DFT results

Task: estimate the rVV10 result for cubic spinel CdCr₂O₄.
Answer: spin moment at the Cr site 2.36 μB

When Ti3Ir (Pm-3n) is measured, the volume is 15.64 Å³/atom (diffraction).
Task: estimate the rVV10 result for A15 Ti₃Ir.
Answer: average volume per atom 16.0 Å^3/atom

Experiment gives URu2Si2 (I4/mmm) a = 4.124, c = 9.582 Å (body-centred tetragonal).
Q: What does LAK give for URu₂Si₂ (I4/mmm, No. 139)?
A: The a is 4.206 angstrom and the unit-cell edge length c is 9.622 angstrom.

When HgIn2S4 (Fd-3m) is measured, the smallest direct gap is 1.75 eV (optical reflection).
Task: estimate the revPBE result for HgIn₂S₄ (Fd3̄m, No. 227).
Answer: theoretical minimum vertical gap between the valence and conduction bands 0.49 eV

In experiments on Ba(N3)2 (P21/m), the formation enthalpy is -22.2 kJ/mol, or -0.0329 eV/atom (298 K).
Task: estimate the HSE06+D3 result for Ba(N₃)₂ (P2₁/m, No. 11).
Answer: heat of formation -0.19 eV/atom

Task: estimate the vdW-DF-cx result for MgNi3C (Pm-3m).
Answer: heat of formation -0.15 eV/atom

When GaMo4S8 (F-43m) is measured, the volume is 17.77 Å³/atom (diffraction).
Q: What does revPBE+D3 give for GaMo4S8 (F-43m)?
A: The average volume per atom is 17.1 Å^3/atom.

Task: estimate the r2SCAN+D4 result for PrAlO₃ (R3̄c, No. 167).
Answer: C33 437 GPa, C44 132 GPa and C66 116 GPa

Task: estimate the HSE06 result for LaAu (Pnma).
Answer: average volume per atom 27.6 Å^3/atom

Measurements on Ag2CrO4 (Pnma) find a volume of 13.99 Å³/atom (diffraction).
Q: What does AM05 give for Ag2CrO4 (Pnma)?
A: The average volume per atom is 13.7 Å^3/atom.

Experimentally, CuWO4 (P-1) has a = 4.709, b = 5.845, c = 4.884 Å (triclinic cuproscheelite, powder x-ray diffraction, on the paper's own axes).
Q: What does vdW-DF2 give for triclinic CuWO4 (P-1)?
A: The a is 4.881 angstrom, the lattice constant b is 5.025 angstrom, the unit-cell edge length c is 6.145 angstrom, the lattice angle α is 87.38 degrees, the lattice parameter β is 80.35 degrees and the γ is 86.02 degrees.

Measurements on SbTeI (phase not stated) find an optical gap of 1.25 eV (along c, E parallel to c).
Task: estimate the QSGW with the vertex result for SbTeI (C2/m) (on the r2SCAN+rVV10 structure).
Answer: theoretical E_gap 1.43 eV

Experiment gives Tl2CdSnSe4 (I-42m) a band gap of 1.39 eV (optical).
Task: estimate the G0W0 from r2SCAN result for Tl₂CdSnSe₄ (I4̄2m, No. 121) (structure relaxed with r2SCAN+rVV10).
Answer: theoretical E_gap 1.56 eV

Measurements on DyNiSb (F-43m) find a band gap of 0.13 eV (quoted experiment).
Task: estimate the HISS result for half-Heusler DyNiSb (structure relaxed at the r²SCAN level) (remark: 4f levels left out).
Answer: theoretical E_gap 0.44 eV

Measurements on BaSm2CuO5 (Pnma) find a = 12.405, b = 5.744, c = 7.283 Å (diffraction, on the paper's own axes).
Q: What does r2SCAN+rVV10 give for BaSm₂CuO₅ (Pnma, No. 62)?
A: The a is 12.325 angstrom, the lattice constant b is 5.739 angstrom and the unit-cell edge length c is 7.252 angstrom.

Experiment gives Cs3Sb2I9 (P-3m1) a volume of 46.04 Å³/atom (diffraction).
Q: What does HSEsol give for layered Cs₃Sb₂I₉?
A: The average volume per atom is 44.9 Å^3/atom.

Task: estimate the HSEsol result for orthorhombic Al₂W₃O₁₂ (remark: without LO-TO splitting).
Answer: highest-frequency Γ mode without LO–TO splitting 1092 cm^-1

Task: estimate the MS2 result for antifluorite Rb₂O.
Answer: theoretical E_gap 1.61 eV

Experiment gives Rb4Ge(P2Se6)2 (Pca21) a = 14.188, b = 7.357, c = 24.291 Å (293 K, diffraction, on the paper's own axes).
Q: What does AM05 give for Rb₄Ge(P₂Se₆)₂ (Pca2₁, No. 29) (remark: it relaxed far from the starting structure)?
A: The a is 14.962 angstrom, the lattice constant b is 7.393 angstrom and the unit-cell edge length c is 24.750 angstrom.

In experiments on I (Cmce), the Debye temperature is 105 K (calorimetric, fit at T near theta/2).
Q: What does r2SCAN+rVV10 give for orthorhombic I (Cmce, No. 64)?
A: The longitudinal sound velocity is 2.27 km/s, the speed of sound (shear) is 1.34 km/s and the Debye temperature (ΘD) is 117 K.

Q: What does revPBE+D3 give for cyanospinel K₂Zn(CN)₄?
A: The effective isotropic shear modulus μ is 3.84 GPa, the tensile modulus (isotropic) is 10.6 GPa, the isotropic Poisson's ratio is 0.380, the C11 is 22.7 GPa, the C12 is 10.7 GPa and the C13 is 10.7 GPa.

In experiments on NaNO2 (Imm2), the volume is 13.83 Å³/atom (diffraction).
Q: What does HSE06 give for ferroelectric NaNO₂?
A: The average volume per atom is 13.5 Å^3/atom.

Q: What does B3LYP give for LaNi12B6 (Cmc21)?
A: The total magnetic moment per atom is 0.00 Bohr magnetons per atom.

Q: What does r2SCAN+D4 give for coulsonite (FeV₂O₄)?
A: The heat of formation is -2.36 eV/atom.